Computed values

## Rb5AgO2Te in #123
AM05 results
conduction-band effective mass: 0.47 m_e

## Y4Pd3PtBi4 in P-43m
DFT-HSE06 results
remark: without LO-TO splitting
highest Γ-point phonon frequency: 174 cm^-1

## Ba2CaWO6 in #87
DFT-PBEsol results
remark: without LO-TO splitting
highest Γ-point phonon frequency: 815 cm^-1
experimental value: highest zone-centre phonon 834 cm⁻¹ (powder, Raman)

## AuCu I, uniaxial strain ∥ [100]: +1%
r2SCAN+SOC results
average volume per atom: 14.5 Å³/atom
experimental value: unstrained AuCu (P4/mmm): volume 14.39 Å³/atom (diffraction)